compound & space group & system & theory & result & experiment \\
\hline
YSc2N3 & P-3m1 & +1.6% uniaxial strain along [1-100] & DFT-PBE & unit cell dimension a 3.327 angstrom; c 8.030 angstrom; calculated density 4.810 g/cm3; mean nearest-neighbour (NN) spacing 2.309 angstrom; shortest Y–neighbor distance in the first coordination shell 2.389 angstrom; maximum distance from Y to its first-shell neighbors 2.405 angstrom & - \\
Mo$_4$N$_3$ & I4/mmm & at 4 GPa & DFT (r2SCAN) & unit cell dimension a 4.253 angstrom; c 8.413 angstrom; calculated density 9.292 g/cm3; mean nearest-neighbour (NN) spacing 2.115 angstrom; mean first-shell distance at the Mo site 2.140 angstrom & - \\
wurtzite BN & - & [11$\bar{2}$0] axis strained uniaxially by +1.5% & DFT-PBEsol & unit cell dimension a 2.546 angstrom; c 4.200 angstrom; calculated density 3.465 g/cm3; mean nearest-neighbour (NN) spacing 1.559 angstrom; shortest B–neighbor distance in the first coordination shell 1.559 angstrom; maximum distance from B to its first-shell neighbors 1.574 angstrom & unstrained BN (w-BN, P63mc): a = 2.55, c = 4.213 Å (298 K, X-ray structural analysis); unstrained BN (wurtzite, P63mc): density 3.49 g/cm³ (calculated from X-ray data) \\
Y$_2$TaNbO$_8$ & Immm & at 10 GPa & DFT-PBE & unit cell dimension a 6.412 angstrom; unit cell dimension b 6.843 angstrom; c 7.000 angstrom; calculated density 6.268 g/cm3; mean nearest-neighbour (NN) spacing 2.007 angstrom; shortest Ta–neighbor distance in the first coordination shell 1.939 angstrom & - \\
alpha-KHF$_2$ & I4/mcm & [110] axis strained uniaxially by -0.75% & DFT-PBEsol & unit cell dimension a 5.605 angstrom; c 6.756 angstrom; calculated density 2.444 g/cm3; mean nearest-neighbour (NN) spacing 1.543 angstrom; shortest H–neighbor distance in the first coordination shell 1.147 angstrom; maximum distance from H to its first-shell neighbors 1.148 angstrom & unstrained KHF2 (I4/mcm): a = 5.67, c = 6.81 Å (diffraction), density 2.37 g/cm³ \\
hexagonal La$_2$O$_2$S & - & [0001] axis strained uniaxially by +2.4% & DFT-PBEsol & unit cell dimension a 3.989 angstrom; c 7.036 angstrom; calculated density 5.853 g/cm3; mean nearest-neighbour (NN) spacing 2.521 angstrom; shortest La–neighbor distance in the first coordination shell 2.393 angstrom; maximum distance from La to its first-shell neighbors 2.440 angstrom & La2O2S (A-type rare earth oxide, P-3m1): a = 4.051, c = 6.943 Å; unstrained La2O2S (hexagonal, P-3m1): density 5.75 g/cm³ \\
TaMoS$_4$ & P$\bar{6}$m2 & -1% (0001) biaxial strain & PBE+D3(BJ) & unit cell dimension a 3.196 angstrom; c 12.04 angstrom; calculated density 6.318 g/cm3; mean nearest-neighbour (NN) spacing 2.426 angstrom; shortest Mo–neighbor distance in the first coordination shell 2.408 angstrom; maximum distance from Mo to its first-shell neighbors 2.408 angstrom & - \\
Sc$_2$GeSiO$_7$ & Cm & +3% (001) biaxial strain & DFT-PBEsol & unit cell dimension a 6.672 angstrom; unit cell dimension b 8.871 angstrom; c 4.698 angstrom; calculated density 3.720 g/cm3; mean nearest-neighbour (NN) spacing 1.762 angstrom; shortest Ge–neighbor distance in the first coordination shell 1.741 angstrom & - \\
PbHfO2S & P4/mmm & at 6 GPa & DFT-PBE & unit cell dimension a 4.082 angstrom; c 5.065 angstrom; calculated density 8.852 g/cm3; mean nearest-neighbour (NN) spacing 2.308 angstrom; shortest Hf–neighbor distance in the first coordination shell 2.041 angstrom; maximum distance from Hf to its first-shell neighbors 2.041 angstrom & - \\
In$_2$PBi & R3m & - & DFT-PBEsol & unit cell dimension a 4.427 angstrom; c 22.10 angstrom; calculated density 6.235 g/cm3; mean nearest-neighbour (NN) spacing 2.642 angstrom; shortest Bi–neighbor distance in the first coordination shell 2.829 angstrom; maximum distance from Bi to its first-shell neighbors 2.912 angstrom & - \\
MgRuSn$_4$ & I4/mcm & -1.2% (001) biaxial strain & DFT-PBE & unit cell dimension a 6.769 angstrom; c 11.47 angstrom; calculated density 7.588 g/cm3; mean nearest-neighbour (NN) spacing 2.856 angstrom; shortest Ru–neighbor distance in the first coordination shell 2.854 angstrom; maximum distance from Ru to its first-shell neighbors 2.867 angstrom & unstrained MgRuSn4 (I4/mcm): a = 6.747, c = 11.181 Å (diffraction) \\
MgB$_2$ZrO$_6$ & R$\bar{3}$ & - & DFT-PBE & unit cell dimension a 4.791 angstrom; c 15.34 angstrom; calculated density 3.809 g/cm3; mean nearest-neighbour (NN) spacing 1.538 angstrom & - \\
BaCaOSe & P4/mmm & at 4.5 GPa & DFT-PBE & unit cell dimension a 3.920 angstrom; c 6.162 angstrom; calculated density 4.777 g/cm3; mean nearest-neighbour (NN) spacing 2.772 angstrom; shortest Ca–neighbor distance in the first coordination shell 2.772 angstrom; maximum distance from Ca to its first-shell neighbors 3.081 angstrom & - \\
ZnTiCO & R3m & - & DFT-PBE & unit cell dimension a 3.418 angstrom; c 15.24 angstrom; calculated density 4.564 g/cm3; mean nearest-neighbour (NN) spacing 1.927 angstrom; shortest O–neighbor distance in the first coordination shell 2.024 angstrom; maximum distance from O to its first-shell neighbors 2.024 angstrom & - \\
Mn3Ir & P63/mmc & - & DFT-PBE & unit cell dimension a 5.167 angstrom; c 4.040 angstrom; calculated density 12.69 g/cm3; mean nearest-neighbour (NN) spacing 2.459 angstrom; shortest Ir–neighbor distance in the first coordination shell 2.567 angstrom; maximum distance from Ir to its first-shell neighbors 2.585 angstrom & Mn3Ir (L12 (AuCu3 type), Pm-3m): density 11070 kg/m³, or 11.07 g/cm³ \\
BaSrHf2O6 & P4/mmm & +1.6% (110) biaxial strain & DFT-PBEsol & unit cell dimension a 5.847 angstrom; c 4.190 angstrom; calculated density 7.863 g/cm3; mean nearest-neighbour (NN) spacing 2.219 angstrom; shortest O–neighbor distance in the first coordination shell 2.048 angstrom; maximum distance from O to its first-shell neighbors 2.109 angstrom & - \\
BiIn$_2$SbTe$_6$ & - & ultrathin sheet, uniaxial strain ε$_{xx}$ = +2%, x ∥ shortest lattice vector & DFT-PBE & unit cell dimension a 4.423 angstrom; unit cell dimension b 7.400 angstrom; mean nearest-neighbour (NN) spacing 2.979 angstrom; thickness d from the bottommost to the topmost atom 7.244 angstrom; shortest Sb–neighbor distance in the first coordination shell 2.938 angstrom; maximum distance from Sb to its first-shell neighbors 3.262 angstrom & - \\
Zr2NbV2Re & C2/m & -3% biaxial strain in the (010) plane & DFT-PBEsol & unit cell dimension a 8.694 angstrom; unit cell dimension b 5.459 angstrom; c 5.096 angstrom; calculated density 9.350 g/cm3; mean nearest-neighbour (NN) spacing 2.689 angstrom; shortest Re–neighbor distance in the first coordination shell 2.548 angstrom & - \\
CdIn$_2$Se$_4$ & I$\bar{4}$2m & - & DFT-PBE & unit cell dimension a 5.876 angstrom; c 12.12 angstrom; calculated density 5.222 g/cm3; mean nearest-neighbour (NN) spacing 2.645 angstrom & CdIn2Se4 (P-42m): density 5.54 g/cm³ (direct experimental density, not x-ray) \\
B$_2$CS & R3m & - & DFT-PBEsol & unit cell dimension a 2.890 angstrom; c 14.81 angstrom; calculated density 3.053 g/cm3; mean nearest-neighbour (NN) spacing 1.685 angstrom; shortest S–neighbor distance in the first coordination shell 1.894 angstrom; maximum distance from S to its first-shell neighbors 1.894 angstrom & - \\
SnGe$_4$Si & P3m1 & - & DFT-PBE & unit cell dimension a 4.146 angstrom; c 10.16 angstrom; calculated density 4.799 g/cm3; mean nearest-neighbour (NN) spacing 2.495 angstrom; shortest Ge–neighbor distance in the first coordination shell 2.416 angstrom; maximum distance from Ge to its first-shell neighbors 2.680 angstrom & - \\
Cd$_5$HgSe$_6$ & P$\bar{3}$m1 & - & DFT-PBEsol & unit cell dimension a 3.980 angstrom; c 19.56 angstrom; calculated density 7.655 g/cm3; mean nearest-neighbour (NN) spacing 2.812 angstrom & - \\
WMo3Te8 & Imm2 & -0.5% biaxial strain in the (010) plane & rev-vdW-DF2 & unit cell dimension a 3.517 angstrom; unit cell dimension b 28.20 angstrom; c 6.093 angstrom; calculated density 8.200 g/cm3; mean nearest-neighbour (NN) spacing 2.729 angstrom; shortest Te–neighbor distance in the first coordination shell 2.728 angstrom & - \\
InAlPAs & R3m & - & DFT-PBEsol & unit cell dimension a 4.075 angstrom; c 20.10 angstrom; calculated density 4.270 g/cm3; mean nearest-neighbour (NN) spacing 2.472 angstrom; shortest In–neighbor distance in the first coordination shell 2.550 angstrom; maximum distance from In to its first-shell neighbors 2.567 angstrom & - \\
TaOsHgZn & P4mm & at 8 GPa & DFT-PBEsol & unit cell dimension a 3.227 angstrom; c 6.020 angstrom; calculated density 16.88 g/cm3; mean nearest-neighbour (NN) spacing 2.593 angstrom & - \\
KCrF$_3$ & Pm$\bar{3}$m & at 6 GPa & DFT-PBEsol & unit cell dimension a 4.033 angstrom; calculated density 3.748 g/cm3; mean nearest-neighbour (NN) spacing 2.184 angstrom; shortest F–neighbor distance in the first coordination shell 2.017 angstrom; maximum distance from F to its first-shell neighbors 2.017 angstrom; relative volume variation -6.402 % & - \\
ordered In$_{0.5}$Al$_{1.5}$O$_3$ & Cm & -2.25% (100) biaxial strain & DFT-PBEsol & unit cell dimension a 12.51 angstrom; unit cell dimension b 2.979 angstrom; c 5.695 angstrom; calculated density 4.664 g/cm3; mean nearest-neighbour (NN) spacing 1.808 angstrom; shortest Al–neighbor distance in the first coordination shell 1.739 angstrom & - \\
SrCuOS & Pm & -1% uniaxial strain along [100] & DFT (LDA) & unit cell dimension a 6.312 angstrom; unit cell dimension b 3.377 angstrom; c 6.441 angstrom; calculated density 4.963 g/cm3; mean nearest-neighbour (NN) spacing 2.104 angstrom; shortest S–neighbor distance in the first coordination shell 2.139 angstrom & - \\
Ni4AgAuSn2 & P4/mmm & -0.75% biaxial strain in the (001) plane & DFT-PBE & unit cell dimension a 4.342 angstrom; c 6.304 angstrom; calculated density 10.86 g/cm3; mean nearest-neighbour (NN) spacing 2.681 angstrom; shortest Ni–neighbor distance in the first coordination shell 2.679 angstrom; maximum distance from Ni to its first-shell neighbors 2.687 angstrom & - \\
Tb$_3$Gd$_2$Pt$_3$ & P6$_3$/mcm & - & PBE+U & unit cell dimension a 8.499 angstrom; c 6.294 angstrom & - \\
CoNiSi4 & P4/mmm & -2% biaxial strain in the (001) plane & DFT-PBEsol & unit cell dimension a 3.693 angstrom; c 5.470 angstrom; calculated density 5.119 g/cm3; mean nearest-neighbour (NN) spacing 2.288 angstrom; shortest Co–neighbor distance in the first coordination shell 2.283 angstrom; maximum distance from Co to its first-shell neighbors 2.283 angstrom & - \\
HfZrSi$_2$O$_8$ & I$\bar{4}$m2 & - & DFT-PBE & unit cell dimension a 6.660 angstrom; c 6.018 angstrom; calculated density 5.646 g/cm3; mean nearest-neighbour (NN) spacing 1.723 angstrom; shortest Hf–neighbor distance in the first coordination shell 2.142 angstrom; maximum distance from Hf to its first-shell neighbors 2.274 angstrom & - \\